{"formula": "zircon-type ZrSiO4", "xc": "BEEF-vdW", "formation energy [eV per atom]": -3.13, "measured": "formation enthalpy -2033.4 kJ/mol (zircon)"}
{"formula": "spinel HgIn2S4", "xc": "BEEF-vdW", "V/N [Å³ per atom]": 24.5, "measured": "volume 22.57 Å³/atom (diffraction)"}
{"formula": "half-Heusler LiCdP", "sg": "F-43m", "xc": "BEEF-vdW", "a-axis length [angstrom]": 6.155, "measured": "a = 6.1 Å (MgAgAs type)"}
{"formula": "karrooite (MgTi2O5)", "xc": "PBE0", "calculated VBM–CBM gap [eV]": 5.30, "measured": "band gap 3.6 eV (298 K)"}